Simulation summary

With r²SCAN+rVV10, we obtain for SrPdPtAs$_{2}$ (P2$_{1}$/c, #14) a theoretical bandgap of 0.00 eV.

Calculations on KNOF$_{2}$ (Pnma, #62) with DD-r²SCANH yield a theoretical bandgap of 7.97 eV.

With r²SCAN+rVV10, we obtain for SrTeO$_{4}$ (Pbcn, #60) a theoretical bandgap of 3.19 eV.

Calculations on HgRuO$_{4}$ (P2/c, #13) with HSE06 yield a theoretical bandgap of 1.05 eV.

Calculations on CuTaO$_{3}$ (R$\bar{3}$c, #167) with HSE06 yield a theoretical bandgap of 2.10 eV. In the lab, CuTaO3 (R-3c) shows a band gap of 2.23 eV (powder, diffuse reflectance).

With r²SCANh, we obtain for Sr4As2O (I4/mmm) a theoretical bandgap of 2.02 eV.

Calculations on Fe11Co5 (P4/mmm) with r²SCAN yield a theoretical bandgap of 0.00 eV.

Calculations on yellow-phase RbPbI$_{3}$ with HSE06+D3 yield a theoretical bandgap of 3.09 eV.